| formula | space group | case | measured | functional | theoretical bandgap [eV] |
|---|---|---|---|---|---|
| sinoite (Si₂N₂O) | - | (001) biaxial strain, ε = -3% | - | DFT-LDA | 5.5 |
| Ba₂BiTaO₆ | R-3 | +2% axial strain in the [0001] direction | Ba2BiTaO6 (R-3): band gap = 3.2 eV (film, 40 nm, optical absorption) | PBE0@PBE | 4.4 |